DFT results

According to r2SCAN+rVV10, half-Heusler YNiSb has a V/N of 20.9 Å^3/atom. Experimentally, it has a volume of 20.96 Å³/atom (diffraction).
According to DFT-PBEsol, B33 ZrPt (wavelength: 633, thickness: 10) has a b* (yellowness/blueness) of 4, a C*ab of 4, a planar-surface αs of 43 %, a daylight transmittance at a film thickness of 10 nm of 26 %, a hyperbolic bandwidth of 0.00 eV and a reflectivity difference ΔR between polarisations at λ = 633 nm of 15 points.
At the r2SCAN+rVV10 level, PdBrCl [P21/c] shows a crystallographic density Dx of 5.03 g/cc, a formation energy with respect to competing phases of 7 meV atom⁻¹ and a crystal binding energy relative to isolated atoms of 2.96 eV atom⁻¹.
At the r2SCAN+rVV10 level, NaLi3S2 [Pmn21] shows a V/N of 15.6 Å^3/atom.
According to HSE06+D3, CoSe2Cl2 [P2/m] has a V/N of 20.9 Å^3/atom.
According to DFT-PBEsol, LaGeB [I41md] has a V/N of 17.9 Å^3/atom.
At the DFT-HSE06 level, MgCdAs4 [F222] shows a calculated band-gap energy of 1.53 eV.
According to r2SCAN, of the electrons alone, at long wavelengths, RbTlWO4 [C2/c] has an optical refractive index of 1.831 and a n_max − n_min of 0.098.